First-principles data

Q: What does r²SCAN give for GaAl₂PAs₂ (space group Immm)?
A: The mean atomic volume is 17.7 A^3/atom.

Q: What does SevenNet-l3i5 (machine-learned potential) give for Rb₂Pd₃Se₄ (rubidium palladium selenide) (space group Fmmm)?
A: The lowest zone-center optical phonon frequency (negative if imaginary) is 36.99 cm-1.

Task: estimate the N12 result for AuRhO₂ (gold rhodium oxide) (space group P6₃/mmc) (remark: without LO-TO splitting).
Answer: highest optical phonon frequency at Γ 624 cm-1

Task: estimate the TM result for Ag2Pb2Se3 (space group C2/m) (remark: doubtful: it relaxed to a cell whose proportions differ from the given one's by over 8%).
Answer: mean atomic volume 24.6 A^3/atom

Q: What does r²SCAN+D3(BJ) give for InGaY₂N₄ (indium gallium yttrium nitride) (space group R3m) (+3.6% strain along [112̄0], no Poisson relaxation) (remark: doubtful)?
A: The relative permittivity ε_r (electronic contribution, averaged over directions) is 7.054 and the mean long-wavelength refractive index is 2.656.

Q: What does GGA-PBEsol give for KAg₂SbSe₄ (space group I4̄2m) (remark: without LO-TO splitting)?
A: The highest optical phonon frequency at Γ is 240 cm-1.

Task: estimate the HSE06 result for PtNiSi (platinum nickel silicide) (space group F4̄3m).
Answer: computed band gap E_g 0.00 eV
Experiment gives PtNiSi (P-62m) a band gap of 0 eV (metallic, no gap).

Q: What does PET-OMat-S (machine-learned potential) give for intermetallic AuRh₃ (space group P6̄m2) (remark: without LO-TO splitting)?
A: The highest optical phonon frequency at Γ is 224 cm-1.

Q: What does HSE06 give for NaOsF₆ (sodium osmium fluoride) (space group R3̄m)?
A: The crystallographic density D_x is 4.731 g/cc, the average nearest-neighbor distance is 1.989 Å, the unit-cell parameter a is 7.388 Å and the c lattice constant is 7.289 Å.

Task: estimate the r²SCAN result for ordered Cd₀.₄Zn₀.₆Se (space group R3m) (in the Cd₂Zn₃S₅ lattice).
Answer: average nearest-neighbor distance 2.395 Å and average nearest-neighbor distance at the 4-coordinate Se site 2.424 Å

Task: estimate the HSE06 result for Zn₂CdSe₂Te (space group Cmc2₁).
Answer: mean atomic volume 26.8 A^3/atom

Q: What does LDA give for intermetallic MgHfAg₂ (space group Fm3̄m)?
A: The bulk modulus B is 121 GPa.

Q: What does r²SCAN+D3(BJ)-ATM give for Ag₂SeI₄ (space group I4/m)?
A: The lowest zone-center optical phonon frequency (negative if imaginary) is 33.24 cm-1, the relative permittivity ε_r (electronic contribution, averaged over directions) is 6.746 and the mean long-wavelength refractive index is 2.597.

Task: estimate the GGA-PBEsol result for intermetallic RhPt₂Mg₃ (space group P4/mmm) (remark: without LO-TO splitting).
Answer: highest optical phonon frequency at Γ 338 cm-1

Q: What does PBE0-1/3 give for Ag2CdSiS4 (space group Pmn21) (+3.6% shear strain between [010] and [100]) (remark: without LO-TO splitting)?
A: The highest optical phonon frequency at Γ is 540 cm-1.

Task: estimate the GGA-PBEsol result for Ag₂TlGaSSe₃ (space group P1).
Answer: arithmetic mean of the Voigt and Reuss shear moduli 15.60 GPa, E_VRH 42.67 GPa, ν (Hill average) 0.368, speed of sound (longitudinal, polycrystalline) 3.466 km/s, transverse sound velocity v_t of the polycrystalline aggregate 1.585 km/s and elastic-constant Debye temperature T_D 181.0 K

Q: What does r²SCAN give for NaSr₂AcTeSe₃ (space group Pm)?
A: The computed band gap E_g is 1.69 eV.

Q: What does GGA-PBEsol give for Hf₂MoSb (hafnium molybdenum antimonide) (space group P4/mmm)?
A: The electrical resistivity at 300 K is 29.6 uOhm cm.

Task: estimate the HSE06 result for SrPtZn₂Si (strontium platinum zinc silicide) (space group I4mm).
Answer: density of states N(E) averaged over approximately E_F ± 0.2 eV 0.258 states/eV per atom

Q: What does HSE06 give for Sc₂SeP (space group P6₃/mmc)?
A: The ΔH_f is -1.85 eV per atom.

Q: What does HSE06 give for Na3PSe4 (space group Pmn21) (on the lattice of Ag3PSe4) (remark: without LO-TO splitting)?
A: The highest optical phonon frequency at Γ is 473 cm-1.

Q: What does GGA-PBEsol give for Sc2SbTe (space group R-3m)?
A: The bulk modulus B is 70 GPa.

Q: What does r²SCAN+rVV10 give for SrYZn2Ga2 (space group P-3m1) (remark: doubtful: it includes the strain energy of another functional's geometry)?
A: The ΔH_f is -0.57 eV per atom.

Q: What does r²SCAN give for InGaAl₄P₂As₄ (space group Cm) ((100) biaxial strain, ε = +3%)?
A: The lowest zone-center optical phonon frequency (negative if imaginary) is 73.40 cm-1, the relative permittivity ε_r (electronic contribution, averaged over directions) is 9.079 and the mean long-wavelength refractive index is 3.013.

Task: estimate the vdW-DF3-opt2 result for SrIr₂As₂ (strontium iridium arsenide) (space group I4/mmm).
Answer: ΔH_f -0.57 eV per atom

Task: estimate the vdW-DF result for SnHgSeTe (space group P63mc).
Answer: ΔH_f -0.21 eV per atom

Q: What does GGA-PBEsol give for InAl₄P₄Sb (space group R3m) (+3% strain along [112̄0], no Poisson relaxation)?
A: The E_strain is 8.068 meV per atom and the uniaxial stress (+ tensile, − compressive) is 3.665 GPa.

Task: estimate the PET-MAD-S 1.6+D3(BJ) (machine-learned potential) result for ScKS₂ (scandium potassium sulfide) (space group R3̄m).
Answer: mean atomic volume 22.5 A^3/atom
Measurements on it find a volume of 22.76 Å³/atom (292 K, diffraction).

Q: What does HSE06 give for Be₂Zn₃CdSe₂Te₄ (space group C2) (+2% axial strain in the [100] direction)?
A: The mean atomic volume is 25.8 A^3/atom.

Task: estimate the GGA-PBEsol result for TiIrRhCu (space group Pmmm).
Answer: ΔH_f -0.53 eV per atom

Q: What does PET-OMAD-S (machine-learned potential) give for CdGa₄Sb₄S (space group R3m)?
A: The bulk modulus B is 49 GPa.

Q: What does PET-MAD-S 1.6 (machine-learned potential) give for GaAl₂PBi₂ (space group Imm2)?
A: The arithmetic mean of the Voigt and Reuss shear moduli is 29.24 GPa, the E_VRH is 73.66 GPa, the ν (Hill average) is 0.260, the speed of sound (longitudinal, polycrystalline) is 3.976 km/s, the transverse sound velocity v_t of the polycrystalline aggregate is 2.265 km/s and the elastic-constant Debye temperature T_D is 247.4 K.